Calculated properties

According to DFT (PBEsol), the (11-20) surface of CaGe2 [P63mc] (8.0 Å film) has an ionization energy of 4.20 eV. At the vdW-DF level, a (11-20) slab of ordered Mg0.25Zn0.75O [P3m1] (4.9 Å thick) shows an ionization energy of 5.64 eV. Measurements on Sb2Se3 (orthorhombic, Pbnm setting, Pnma) find an ionisation energy of 5.13 eV ((100) face, XPS valence band edge and secondary electron cut-off). According to PBE+rVV10L, a two-dimensional crystal of antimony selenide [Pnma] (number of layers: 1) has an ionization energy of 5.19 eV. At the WC level, the (11-20) surface of rhombohedral Al4C3 [R-3m] (5.0 Å film) shows an ionization energy of 4.60 eV.